DFT results

| formula | space group | system | method | remark | result | experiment |
|---|---|---|---|---|---|---|
| tetragonal Al₂IrTa | I-4m2 | +2.4% [110] uniaxial strain, lateral dimensions fixed | GGA-PBE | - | D(E_F) 0.563 states/eV per atom; mean magnitude of the group velocity on the Fermi surface 3.435 10⁵ m/s | - |
| monoclinic HgPb₅STe₅ | Cm | - | GGA-PBE | - | mean atomic volume 40.9 Å³/atom | - |
| orthorhombic ZnPdMg | Imma | lattice fixed to that of MgNiZn | GGA-PBEsol | - | average nearest-neighbor distance ⟨d_NN⟩ 2.565 Å; mean distance d_avg of the 12 nearest atoms from the Pd site 2.673 Å | - |
| rhombohedral AlInSc₂O₆ | R3 | - | HSE03 | - | calculated minimum direct band gap 5.332 eV | - |
| AuAlSe2 | - | sheet | GGA-PBE | doubtful | IP 5.23 eV | - |
| 1T-CoTe₂ | - | - | LDA | doubtful: it includes the strain energy of another functional's geometry | energy relative to the Pnnm phase -12.04 meV atom⁻¹ | - |
| rhombohedral Sn₂CuAgNi₄ | R-3m | - | LDA (VWN) | - | density of states within about 0.2 eV of the Fermi energy 0.521 states/eV per atom | - |
| MoPtSeTe3 | P3m1 | - | rev-vdW-DF2 | - | mean atomic volume 24.3 Å³/atom | - |
| cubic GeTiO₃ | Pm-3m | - | GGA-PBEsol | - | polycrystalline shear modulus in the Voigt-Reuss-Hill approximation 88.73 GPa; Hill-averaged Young's modulus 231.4 GPa; C11 344.1 GPa; C12 123.2 GPa; C44 76.59 GPa | - |
| hexagonal ordered Hf₀.₅Zr₀.₅N | P-6m2 | (0001) in-plane biaxial strain of -3% | rSCAN | - | density of states within about 0.2 eV of the Fermi energy 0.281 states/eV per atom | - |
| SnVS₄ | - | sheet, in-plane uniaxial ε = +2%, ⊥ shortest lattice translation | GGA-PBEsol | - | net magnetization 0.11 μ_B/atom | - |
| monoclinic NbW₂CN₂ | Pm | - | PET-MAD-S 1.6 (machine-learned potential) | - | E_f -0.44 eV atom⁻¹ | - |
| 1T-TiSe2 | P-3m1 | +2% biaxial strain in the (0001) plane | LDA | - | density of states within about 0.2 eV of the Fermi energy 0.322 states/eV per atom; mean magnitude of the group velocity on the Fermi surface 3.801 10⁵ m/s; energy difference ΔE with respect to the unstrained lattice 7.186 meV atom⁻¹; mean biaxial stress (tension positive) 2.896 GPa | - |
| tetragonal TaGaPb₂N₄ | P4mm | - | CHGNet 0.3.0 (machine-learned potential) | doubtful: it relaxed to a cell whose proportions differ from the given one's by over 8% | mean atomic volume 15.8 Å³/atom | - |
| HgCdSeTe | Pmm2 | - | Stillinger-Weber (force field) | - | mean atomic volume 30.8 Å³/atom | - |
| Sr2InCrO5 | Ima2 | - | PBE+U | - | mean atomic volume 14.6 Å³/atom | - |
| AlAsO4 | P3121 | +1% biaxial strain in the (0001) plane | GGA-PBE | - | a-axis length 5.188 Å; unit-cell parameter c 11.43 Å; D_calc 3.102 g/cc; average nearest-neighbor distance ⟨d_NN⟩ 1.721 Å; d_min(As–first shell) 1.708 Å; maximum distance from As to its first-shell neighbors 1.712 Å | unstrained AlAsO4 (P3121): density 3.25 g/cm³; unstrained AlAsO4 (α-quartz structure, P3121): a = 5.022, c = 11.215 Å (173 K, diffraction) |
| PbCl₂ | - | sheet | PBE0@PBE | - | IP 8.29 eV | - |
| orthorhombic Mo₃NbSe₈ | Pmm2 | (001) in-plane biaxial strain of -1.5% | r2SCAN+D3(BJ) | - | energy difference ΔE with respect to the unstrained lattice 4.018 meV atom⁻¹; mean biaxial stress (tension positive) -1.981 GPa | - |
| body-centered cubic V | - | - | RPBE | - | density of states within about 0.2 eV of the Fermi energy 1.851 states/eV per atom; mean magnitude of the group velocity on the Fermi surface 3.750 10⁵ m/s; polycrystalline shear modulus in the Voigt-Reuss-Hill approximation 39.20 GPa; Hill-averaged Young's modulus 109.3 GPa; C11 248.3 GPa; C12 133.0 GPa | shear modulus 46.6 GPa (low reliability), Young's modulus 130 GPa (bcc), C11 228 GPa (cubic, single crystal, 293 K), C12 119 GPa (cubic, single crystal, 293 K) |
| orthorhombic SnMgH₃ | Cmcm | - | LDA | doubtful: it includes the strain energy of another functional's geometry | E_f 0.16 eV atom⁻¹ | - |
| Bi3SbTe6 | - | sheet | GGA-PBE | - | calculated minimum direct band gap 1.154 eV | - |
| Ti2CN | Pmm2 | +0.8% uniaxial strain along [010] | GFN1-xTB (tight binding) | - | mean atomic volume 10.3 Å³/atom | - |
| hexagonal HfSiC₂ | P6₃mc | - | r²SCAN | doubtful | E_f -0.21 eV atom⁻¹ | - |
| monoclinic Na₂H₂OS | Pm | uniaxially strained by +1.6% along [001] | LDA | - | mean atomic volume 13.0 Å³/atom | - |
| AgNaO | P4/nmm | - | GGA-PBE | - | mean atomic volume 15.5 Å³/atom | AgNaO (I-4m2): volume 17.37 Å³/atom (diffraction) |
| SnGeSi2O8 | Imm2 | +1.5% uniaxial strain along [010] | r²SCAN | - | mean atomic volume 9.4 Å³/atom | - |
| rhombohedral ordered Ge₀.₁₂₅Si₀.₈₇₅ | R3m | ε_biax = +2% in the (0001) plane, all other strains zero | CHGNet 0.3.0 (machine-learned potential) | - | energy difference ΔE with respect to the unstrained lattice 6.726 meV atom⁻¹; mean biaxial stress (tension positive) 2.329 GPa | - |
| tetragonal NiMnCaP₂ | I-4m2 | - | SevenNet-0 (machine-learned potential) | doubtful: it relaxed to a cell whose proportions differ from the given one's by over 8% | mean atomic volume 14.3 Å³/atom | - |
| kochkarite (Bi₄PbTe₇) | P-3m1 | (0001) in-plane biaxial strain of +0.75% | PBE+D3(BJ) | - | a-axis length 4.442 Å; unit-cell parameter c 23.62 Å; D_calc 7.964 g/cc; average nearest-neighbor distance ⟨d_NN⟩ 3.123 Å; d_min(Bi–first shell) 3.072 Å; maximum distance from Bi to its first-shell neighbors 3.250 Å | unstrained Bi4PbTe7 (GeSb4Te7 type, trigonal, P-3m1): a = 4.42 Å; unstrained Bi4PbTe7 (trigonal, P-3m1): density 7.91 g/cm³ (X-ray density) |
| SnS2O6 | Pa-3 | - | r²SCAN | - | mean atomic volume 14.1 Å³/atom | - |
| orthorhombic ZrAg₂BaTe₄ | Cmm2 | uniaxially strained by +1% along [010] | GGA-PBE | - | mean atomic volume 35.8 Å³/atom | - |